Computed values

Formula; Space group; Functional; Volume [Å³ per atom]; experiment
BiBeCl₅; C2/m; r²SCAN+rVV10; 27.5; -
cesium tetrafluoroaluminate; I4₁/a; r²SCAN; 19.8; CsAlF4 (P-62m): volume 16.12 Å³/atom (diffraction)
K₃AgAu₂Bi₂; C2/m; r²SCAN+rVV10; 37.9; -
HfW4C5; P63/mmc; r²SCAN; 10.7; -
La₃Cu₃Sb₄; I-43d; r²SCAN+rVV10; 23.8; -
KSi₂O₄Cl; C2/m; r²SCAN+rVV10; 20.0; -
CePd₄Sb₁₂; Im-3; r²SCAN; 25.7; -
Zn3MnO4; Pmc21; r²SCAN+U+rVV10; 12.1; -